Q: What does GLLB-SC give for CdZnSSe in Pmm2?
A: The electron effective mass is 0.14 m_e.

Q: What does PBE+D3(BJ) give for Al2GaInO6 in R3, rhombohedral (-1% biaxial strain in the (10-10) plane)?
A: The electron effective mass is 0.28 m_e.

Q: What does DFT-PBEsol give for InGaAl4N6 in Cm (-0.75% uniaxial strain along [010])?
A: The electron effective mass is 0.25 m_e.

Q: What does DFT-PBEsol give for InSc2N3 in P-3m1, trigonal (at 4.5 GPa)?
A: The electron effective mass is 0.51 m_e.

Task: estimate the DFT-PBEsol result for W2LaNaSe8 in I-4, tetragonal.
Answer: electron effective mass 0.96 m_e

Q: What does DFT-PBEsol give for Zn3HgS2Se2 in Amm2, orthorhombic (+1% biaxial strain in the (010) plane)?
A: The electron effective mass is 0.07 m_e.

Task: estimate the DFT (LDA) result for B1 rubidium iodide.
Answer: electron effective mass 0.30 m_e
In experiments on it, the electron mass is 0.365 mₑ (the bare band mass, the polaron's being 0.72).

Task: estimate the r²SCAN+D3(BJ) result for LiOH in P4/nmm (-1% biaxial strain in the (001) plane).
Answer: electron effective mass 0.69 m_e